LaCuSe2 (P21/c), P substituting for Se (3-fold site), 1 in 16 / r²SCANh (remark: doubtful: the moment doesn't fit the electron count, so bands are partly filled on this k-mesh) / computed widest gap near the Fermi level 1.214 eV / computed gap between filled and empty levels 0.000 eV / net spin moment of the cell 0.750 μB / largest spin moment on one atom 0.172 μB
Nb2GeO6 (No. 9), niobium-site bismuth (site 1 of 2), doped with 25% bismuth / HSE06 hybrid DFT / computed widest gap near the Fermi level 1.367 eV / computed gap between filled and empty levels 1.367 eV
SnCr2ZnO6 (No. 146), neutral chromium vacancy (site 2 of 2), 40-site supercell / DD-RSH-CAM / computed widest gap near the Fermi level 3.355 eV / computed gap between filled and empty levels 3.355 eV / net spin moment of the cell 18 μB / largest spin moment on one atom 2.676 μB
ilmenite-type TiMgO3 / HSE06 hybrid DFT / computed widest gap near the Fermi level 5.297 eV / computed gap between filled and empty levels 5.297 eV [measured: band gap = 3.7 eV (298 K)]
SnZnAg2S3Te (No. 1) / HSE06 hybrid DFT / computed widest gap near the Fermi level 0.936 eV / computed gap between filled and empty levels 0.936 eV
NiO (No. 166) / r2SCAN meta-GGA / computed widest gap near the Fermi level 2.373 eV / computed gap between filled and empty levels 2.373 eV [measured: band gap = 4.0 eV (powder, O K-edge x-ray emission and absorption)]
TeO3 (R-3c) / M06-SX / computed widest gap near the Fermi level 3.400 eV / computed gap between filled and empty levels 3.400 eV [measured: band gap = 3.25 eV (VF3-type rhombohedral (phase I, beta-TeO3), powder)]
Mn6Ag6Na6Te11S (No. 157) / HSE06 hybrid DFT (remark: not the ground state) / computed widest gap near the Fermi level 1.202 eV / computed gap between filled and empty levels 1.202 eV / largest spin moment on one atom 4.644 μB
chalcopyrite CdSiAs2, cadmium-site manganese, sublattice concentration 1/8 / DD-r²SCANH / computed widest gap near the Fermi level 1.503 eV / computed gap between filled and empty levels 1.503 eV / net spin moment of the cell 5 μB / largest spin moment on one atom 4.453 μB [measured: undoped CdSiAs2 (chalcopyrite, I-42d): band gap = 1.55 eV (at Γ)]
Zn2Cd3Mg3O8 (No. 38), neutral antisite magnesium on the cadmium sublattice (site 2 of 2), 32-site supercell / LMBJ / computed widest gap near the Fermi level 2.614 eV / computed gap between filled and empty levels 2.614 eV
Zn2Cd4S5Te (No. 156) / DSH / computed widest gap near the Fermi level 1.573 eV / computed gap between filled and empty levels 1.573 eV
H2Ti6O13 (No. 12), neutral oxygen vacancy (site 6 of 7), 42-site supercell / HSE06 hybrid DFT / computed widest gap near the Fermi level 2.689 eV / computed gap between filled and empty levels 1.776 eV
Föppl-structure LiO, lithium-site gold (site 2 of 2), doped with 25% gold / DFT (PBEsol) / computed widest gap near the Fermi level 0.688 eV / computed gap between filled and empty levels 0.688 eV [measured: undoped LiO (P63/mmc): optical gap = 3.0 eV (powder, 295 K, UV/Vis diffuse reflectance)]
SnSb2Te4 (No. 166), tin-site lead, sublattice concentration 1/4 / HSE06 hybrid DFT / computed widest gap near the Fermi level 0.552 eV / computed gap between filled and empty levels 0.552 eV
Ti2Mg2CaO7 (No. 44) / PBE0 / computed widest gap near the Fermi level 4.732 eV / computed gap between filled and empty levels 4.732 eV
InAgSe2O8 (No. 12), neutral oxygen vacancy (site 1 of 3), 36-site supercell / BEEF-vdW / computed widest gap near the Fermi level 1.553 eV / computed gap between filled and empty levels 1.553 eV
In3BN4 (P63mc), P substituting for N (site 1 of 2), 1 in 16 / HISS / computed widest gap near the Fermi level 1.237 eV / computed gap between filled and empty levels 1.237 eV
InSn5O3F3Br3 (P1), close pair / DFT (PBEsol) / computed widest gap near the Fermi level 1.582 eV / computed gap between filled and empty levels 1.582 eV
LiRbTe (No. 129), rubidium-site barium, sublattice concentration 1/16 / AM05 (remark: doubtful: the moment doesn't fit the electron count, so bands are partly filled on this k-mesh) / computed widest gap near the Fermi level 2.221 eV / computed gap between filled and empty levels 0.000 eV
Cd2YSbO6 (No. 146) / PBE0 / computed widest gap near the Fermi level 4.266 eV / computed gap between filled and empty levels 4.266 eV
Pb3SnSe2Te2 (P4mm), neutral Sn-on-Pb antisite (site 2 of 3), 32-atom cell / HSE06 hybrid DFT / computed widest gap near the Fermi level 0.308 eV / computed gap between filled and empty levels 0.308 eV
2H delafossite AlCuO2, aluminum-site platinum, doped with 25% platinum / vdW-DF-C09 / computed widest gap near the Fermi level 0.554 eV / computed gap between filled and empty levels 0.000 eV
Zn3K2O4 (No. 15), oxygen-site nitrogen (site 1 of 2), sublattice concentration 1/16 / r2SCAN meta-GGA / computed widest gap near the Fermi level 0.952 eV / computed gap between filled and empty levels 0.821 eV
Cs2Y2S3Te (P3m1) / HSE06 hybrid DFT / computed widest gap near the Fermi level 1.708 eV / computed gap between filled and empty levels 1.708 eV
orthorhombic perovskite TiBaO3, titanium-site silver, sublattice concentration 1/8 / LDA+U / computed widest gap near the Fermi level 1.995 eV / computed gap between filled and empty levels 0.000 eV [measured: undoped TiBaO3 (tetragonal, P4mm): band gap = 3.3 eV]
SnGeSSe3 (No. 12), neutral antisite selenium on the tin sublattice, 24-site supercell / HISS / computed widest gap near the Fermi level 0.810 eV / computed gap between filled and empty levels 0.810 eV
SrI4 (P-1), neutral I vacancy (next to 2 I and 1 Sr), 30-atom cell / HSE06 hybrid DFT / computed widest gap near the Fermi level 2.226 eV / computed gap between filled and empty levels 0.149 eV / net spin moment of the cell 1 μB / largest spin moment on one atom 0.476 μB
ZnBe2BaB2O6F2 (No. 147) / B3LYP / computed widest gap near the Fermi level 7.460 eV / computed gap between filled and empty levels 7.460 eV
In2S2Se, freestanding sheet / HISS / computed widest gap near the Fermi level 1.636 eV / computed gap between filled and empty levels 1.636 eV
Cu2RbCs3As2 (No. 6), rubidium-site potassium, sublattice concentration 1/4 / r²SCAN0 / computed widest gap near the Fermi level 2.409 eV / computed gap between filled and empty levels 2.409 eV
ordered Mg0.75Zn0.25O (No. 129), oxygen-site fluorine (site 1 of 4), doped with 6.25% fluorine / HSE06 hybrid DFT (remark: doubtful: the k-mesh, or the interpolation on it, may be too coarse) / computed widest gap near the Fermi level 3.114 eV
Cd2OS (Pnma), neutral Cd interstitial, 32-atom cell / DD-r²SCANH / computed widest gap near the Fermi level 0.952 eV / computed gap between filled and empty levels 0.952 eV / net spin moment of the cell 0.000 μB / largest spin moment on one atom 0.000 μB